C6H12PN3 (R3m): theory against experiment

Volume
- calculated, r²SCAN+rVV10: 7.88 Å³/atom
- calculated, r²SCAN: 8.55 Å³/atom
- measured: 8.23 Å³/atom (100 K, diffraction)
- measured: 8.50 Å³/atom (diffraction)